Calculated properties

1. SiGe5 (I-4m2), 4.5 GPa: r2SCAN lowest optical phonon at the zone centre (negative if imaginary) 76.00 cm⁻¹
2. WPb2 (P6_422): WC density of states at the Fermi level 0.828 states/eV per atom
3. GaAl3O6 (R3), +3% uniaxial strain along [0001]: PBEsol (remark: doubtful) hole mass (harmonic mean over directions) 1.757 m_e
4. Sc2In3AlN6 (Pmm2), 4 GPa: PET-MAD-S 1.6 (machine-learned potential) volume 11.3 Å³ per atom
5. cubic perovskite YAlO3: rSCAN mean electron mass 0.47 electron masses
6. ordered Si0.5Ge0.5 (P-3m1): revPBE (remark: doubtful: the gap is so narrow that the bands may be crossed or inverted) theoretical smallest direct gap 0.029 eV
7. Fe2CoAs3 (Pm): PBE lattice constant a 5.319 Å, lattice constant b 3.402 Å, lattice constant c 17.78 Å, β of the conventional cell 90.40 °
8. Cs2AgTiF6 (Fm-3m): PBEsol theoretical band gap 0.00 eV
9. Na2InPb (F-43m): r2SCAN density of states within about 0.2 eV of the Fermi level 0.602 states/eV per atom, mean Fermi velocity 6.338 10⁵ m/s
10. CuInSn2P4 (I-4), uniaxially strained by +2.4% along [001]: PBEsol (remark: doubtful: the gap is so narrow that the bands may be crossed or inverted) theoretical band gap 0.08 eV
11. PbCdTe2 (P3m1): PBE theoretical band gap 0.73 eV
12. Sr2HfMnO6 (P4/mmm), on the lattice of Sr2HfTiO6: WC net moment 0.30 μB per atom
13. Nb2CrB2 (P4/mbm): r2SCAN volume 11.4 Å³ per atom
14. Ge2Sc2Te5 (Cm): PET-OMat-S (machine-learned potential) (remark: without LO-TO splitting) top optical phonon 209 cm⁻¹
15. defect chalcopyrite CdAl2S4, +1% biaxial strain parallel to (110): PBEsol volume 22.4 Å³ per atom [lab value: unstrained CdAl2S4 (I-4): volume = 22.82 Å³/atom (diffraction)]
16. V5B2Si T2 phase: LDA (remark: doubtful: it includes the strain energy of another functional's geometry) energy of formation -0.71 eV per atom
17. orthorhombic CdSnO3: SevenNet-l3i5+D3(BJ) (machine-learned potential) volume 12.5 Å³ per atom
18. chalcopyrite AgAlSe2 (I-42d): LDA (remark: without LO-TO splitting) top optical phonon 365 cm⁻¹
19. KLaIrO4 (I4mm): PBE energy of formation -1.81 eV per atom
20. ZrSe2 (P-3m1), uniaxially strained by -4.5% along [11-20]: PBE+D3(BJ) lowest optical phonon at the zone centre (negative if imaginary) 112.1 cm⁻¹
21. TlGaBi2 (P4/mmm): r2SCAN density of states within about 0.2 eV of the Fermi level 0.414 states/eV per atom
22. Sr2ScNbO6 (I4/m), uniaxially strained by -1.5% along [100]: MACE-MPA-0+D3(BJ) (machine-learned potential) energy relative to the unstrained cell 1.890 meV/atom, uniaxial stress, positive in tension -3.054 GPa
23. Na3AlCSe (Ima2), +2% biaxial strain in the (001) plane, other dimensions held: WC hole mass (harmonic mean over directions) 1.724 m_e
24. Cs2Sn2Cl3Br3 (P-4m2), +3.6% uniaxial strain along [100]: PBE lattice constant c 11.48 Å, density 3.559 g/cm³, mean distance to the nearest neighbour 3.115 Å, shortest distance from Cs to its first shell of neighbours 3.982 Å, longest distance from Cs to its first shell of neighbours 4.251 Å, mean transverse strain -0.525 %